First-principles data

When gamma-nickel(II) orthosilicate is calculated with TASK, the maximum local spin moment is 1.679 μ_B. Experiment gives Ni2SiO4 (Pnma) an ordered moment of 2.08 μB (for Ni, the larger of two sites' moments, at 2 K, by neutron diffraction, on a powder). We ran MS-PBEl on NdHI2 in P63/mmc, No. 194 (under +2.25% shear between [11-20] and [0001]) (remark: doubtful: the cells may be in different spin or electronic states, so their differences needn't come from the stated change) and found that its maximum local spin moment is 2.675 μ_B. We ran SOGGA on Zn2VO4 in Fd-3m and found that its maximum local spin moment is 0.962 μ_B. We ran r2SCAN+D4 on lithium strontium copper chloride (LiSrCuCl6) in P312, No. 149 and found that its maximum local spin moment is 0.820 μ_B. We ran r2SCAN meta-GGA on Ba2MnTeO6 in Fm-3m, No. 225 (+1.5% (001) biaxial strain) (remark: not the ground state) and found that its maximum local spin moment is 4.320 μ_B, its strain energy is 3.566 meV/atom and its avg. in-plane stress (+ = tension) is 2.643 GPa. When unstrained Ba2MnTeO6 (Fm-3m) is measured, the ordered moment is 4.34 μB (for Mn, 2.1 K, neutron powder diffraction). We ran HSE06 hybrid DFT on A15 vanadium-gallium (using the V3Al cell parameters) (remark: doubtful) and found that its maximum local spin moment is 0.536 μ_B. We ran r2SCAN meta-GGA on sodium terbium oxide (NaTbO2) in I41/amd, No. 141 (biaxially strained by +1% in the (001) plane, cell otherwise fixed) and found that its maximum local spin moment is 5.884 μ_B, its strain energy is 2.670 meV/atom and its avg. in-plane stress (+ = tension) is 3.018 GPa. We ran optB88-vdW+U on magnesium vanadium iodide (MgVI4) in R-3m, No. 166 (uniaxial strain ∥ [11-20]: +1.2%) and found that its maximum local spin moment is 2.735 μ_B.